DFT results

orthorhombic TiSiO4(010) surface (Cmmm) (t_film = 6.4 Å) was studied in DFT-PBE, where its CBM depth below vacuum equals 6.26 eV.

Experimentally, MoO3 (Pnma) has an electron affinity of 6.4 eV. Within HSE06@PBE, a sheet of MoO3-II (P21/m) (1 layer) is found to have a CBM depth below vacuum of 6.33 eV.

A 2D form of monoclinic tungsten molybdenum oxide WMoO6 (Pm) (layer count 1) was studied in rVV10 (remark: doubtful), where its CBM depth below vacuum equals 7.59 eV.

When GeSe (Pnma) is measured, the electron affinity is 4.27 eV (ionisation energy less the band gap). Within DFT-PBE, a 2D form of orthorhombic GeSe (N = 3 layers) is found to have a CBM depth below vacuum of 3.61 eV.

trigonal calcium cadmium arsenide CaCd2As2(11-20) surface (P-3m1) (t_film = 8.9 Å) was studied in DFT-PBE, where its CBM depth below vacuum equals 3.87 eV.

Within DFT (r2SCAN), trigonal Al3PAs2(11-20) surface (P3m1) (t_film = 4.0 Å) is found to have a CBM depth below vacuum of 3.61 eV.

rhombohedral scandium indium oxide ScInO3(11-20) surface (R3c) (t_film = 5.4 Å) was studied in DFT-PBEsol, where its CBM depth below vacuum equals 4.49 eV.

Within r²SCAN+SOC, the (311) surface of α-Sn (Fd-3m) (12.0 Å film, hydrogen-capped) is found to have a CBM depth below vacuum of 4.32 eV.